First-principles data

compound, space group, system, expt., theory, remark, result
orthorhombic Ga6AlPSb6, "Imm2, no. 44", -2% (001) biaxial strain, -, DFT-PBEsol, -, calculated energy gap 0.24 eV
rhombohedral CAl4I6O, "R3m, no. 160", -, -, SevenNet-0+D3(BJ) (machine-learned potential), -, V/N 34.5 A^3/atom
rhombohedral KCd2Hg2Sb3, "R-3m, no. 166", -, -, PET-MAD-S 1.6 (machine-learned potential), -, c44 10.28 GPa; isotropic Poisson ratio (VRH) 0.270; polycrystalline longitudinal elastic wave velocity v_l 2.593 km/s; shear sound speed (polycrystalline) 1.456 km/s; θ_D from elastic constants 151.7 K
monoclinic Pt4SiGe3, "Pm, no. 6", "+2% biaxial strain in (100), no Poisson relaxation", -, DFT-r2SCAN, -, ⟨d_NN⟩ 2.471 Å; minimum distance from Pt to its nearest neighbors 2.392 Å; first-shell Pt bond distance (max.) 3.159 Å
tetragonal MnBeSe2, "I-42d, no. 122", -, -, PET-OMat-S (machine-learned potential), not the ground state, VRH shear modulus G 25.49 GPa; Young's modulus (Voigt–Reuss–Hill average) 67.22 GPa; c11 88.80 GPa; c12 52.72 GPa; c13 49.09 GPa; c33 77.84 GPa
CsTl2TaSe4, I-42m, -, -, PET-OMat-S (machine-learned potential), -, c44 2.26 GPa; isotropic Poisson ratio (VRH) 0.349; polycrystalline longitudinal elastic wave velocity v_l 1.955 km/s; shear sound speed (polycrystalline) 0.942 km/s; θ_D from elastic constants 95.07 K
KLaTe4, P4/nbm, -, -, DFT-PBEsol, -, mass density 5.454 g/cc; ⟨d_NN⟩ 3.023 Å; a-axis lattice constant 6.869 Å; lattice parameter c 8.884 Å; La-site bond length averaged over the 8 nearest neighbours 3.279 Å
orthorhombic Ru2TaVO8, "Imm2, no. 44", -, -, DFT-PBEsol, -, electronic DOS in a window of about ±0.4 eV centered on the Fermi energy 0.418 states/eV per atom
rhombohedral IrAuF6, "R-3, no. 148", -, -, DFT-PBEsol, -, net magnetization 0.24 μB/atom
C6H14O5, C2, at 3 GPa, -, HSE06+D3(BJ), -, average electron effective mass 2.89 m_0
orthorhombic In2AlP3, "Cmcm, no. 63", -, -, DFT-PBEsol, -, mass density 5.093 g/cc; ⟨d_NN⟩ 2.577 Å; a-axis lattice constant 5.312 Å; b-axis lattice constant 16.07 Å; lattice parameter c 5.342 Å; P-site bond distance averaged over the first neighbor shell 2.764 Å
orthorhombic Ga2Al3N5, "Imm2, no. 44", sheared by +6.75% between the [001] and [100] axes, "Ga2Al3N5 (alloy, P63mc): band gap = 5.0 eV (film, 10 K, band-edge photoluminescence peak)", DD-RSH-CAM, -, calculated E_g (direct) 4.885 eV
orthorhombic MnFe3PdNi5, "Pmm2, no. 25", -, -, DFT-PBEsol, -, electronic DOS in a window of about ±0.2 eV centered on the Fermi energy 1.007 states/eV per atom; spin polarisation in the vicinity of the Fermi level -12.05 %; VRH shear modulus G 75.70 GPa; Young's modulus (Voigt–Reuss–Hill average) 187.3 GPa; maximum local spin moment 2.755 μB; isotropic Poisson ratio (VRH) 0.237
hexagonal RhCo3, "P-6m2, no. 187", +0.5% uniaxial strain parallel to [0001], -, r²SCAN+rVV10, -, electronic DOS in a window of about ±0.2 eV centered on the Fermi energy 0.780 states/eV per atom; mean Fermi speed 3.887 10⁵ m/s; spin polarisation in the vicinity of the Fermi level -60.62 %; maximum local spin moment 1.926 μB
tetragonal KGaSiS4, "I-4, no. 82", -, -, DFT-r2SCAN, -, bulk elastic modulus 29 GPa
1T-NbSe2, "P-3m1, no. 164", -, -, N12-SX, -, electronic DOS in a window of about ±0.2 eV centered on the Fermi energy 0.436 states/eV per atom; mean Fermi speed 6.219 10⁵ m/s
orthorhombic PdGeS, "Pca21, no. 29", -, -, DFT-PBEsol, -, V/N 16.8 A^3/atom
cubic Kr, "Im-3m, no. 229", -, -, r²SCAN+D3(BJ), doubtful: two programs disagree under rVV10, V/N 47.5 A^3/atom
Co5Ni3, I-4m2, -, -, DFT-HSE06, doubtful: it includes the strain energy of another functional's geometry, E_f -0.05 eV atom⁻¹
trigonal B2PSb, "P3m1, no. 156", -, -, DFT-r2SCAN, -, mass density 4.889 g/cc; ⟨d_NN⟩ 2.052 Å; a-axis lattice constant 3.452 Å; lattice parameter c 22.95 Å; B-site bond length averaged over the 4 nearest neighbours 2.129 Å
cubic Cs2ScAgH6, "Fm-3m, no. 225", -, -, PET-MAD-S 1.6 (machine-learned potential), -, c11 2.11 GPa; c12 43.87 GPa; c44 26.89 GPa
HfPdCo, I4mm, -, -, PBEsol+SOC, -, net magnetization 0.33 μB/atom
monoclinic Nb2TaSiGe5, "C2, no. 5", -2.4% (001) biaxial strain, -, DFT-r2SCAN, -, V/N 15.2 A^3/atom
Nb5W4Co, P4/mmm, -, -, SevenNet-l3i5 (machine-learned potential), -, VRH shear modulus G 47.19 GPa; Young's modulus (Voigt–Reuss–Hill average) 132.5 GPa; c11 283.7 GPa; c12 203.7 GPa; c13 200.8 GPa; c33 285.3 GPa